We ran HSE12s on wolframite-type ScTaO₄ (+1.5% equibiaxial strain in (010), other strain components zero) and found that its calculated lowest direct band-gap energy E_dir is 6.021 eV, its strain energy per atom is 7.761 meV/atom and its ⟨σ∥⟩ (tension positive) is 6.997 GPa. When trigonal In₆NP₄As (No. 156) (external pressure of 0.5 GPa) is calculated with PBEsol (remark: without LO-TO splitting), the ω_max(Γ) is 489 cm-1. We ran RS-DDH on double perovskite Ba₂ScNbO₆ and found that its calculated lowest direct band-gap energy E_dir is 4.719 eV. When Ag4AuSn (C2) (-2.4% uniaxial strain along [001]) is calculated with r2SCAN, the DOS within ~0.2 eV of EF is 0.272 states/eV per atom and the tension-positive uniaxial stress is -1.592 GPa. When monoclinic Sc₆Bi₂PS₃ (No. 12) is calculated with PBEsol, the compression modulus is 85 GPa. We ran OFR2 on cubic Na₃YO₃ (No. 221) and found that its formation energy is -2.17 eV atom⁻¹. When hexagonal Mg₃Y₃AuSi₂ (No. 189) is calculated with r2SCAN, the formation energy is -0.76 eV atom⁻¹. When tetragonal TiCo₂Al₂ (No. 139) (external pressure of 6 GPa) is calculated with optB86b-vdW, the V/N is 12.7 Å³ per atom. We ran HSE12s+SOC on tetragonal Zr₃Cu₂ (No. 139) and found that its V/N is 18.8 Å³ per atom. When epsilon-InSe (No. 187) (shear strain of +1.12% between the [11̄00] and [0001] directions) is calculated with PET-OMAD-S+D3(BJ) (machine-learned potential) (remark: without LO-TO splitting), the ω_max(Γ) is 229 cm-1. In experiments on unstrained InSe (P-6m2), the highest zone-centre phonon is 226 cm⁻¹ (Raman scattering). We ran PBEsol on orthorhombic CdHg₂Te₃ (No. 36) and found that its compression modulus is 41 GPa. When hexagonal CaMg₆La (No. 187) is calculated with PBEsol, the V/N is 26.6 Å³ per atom.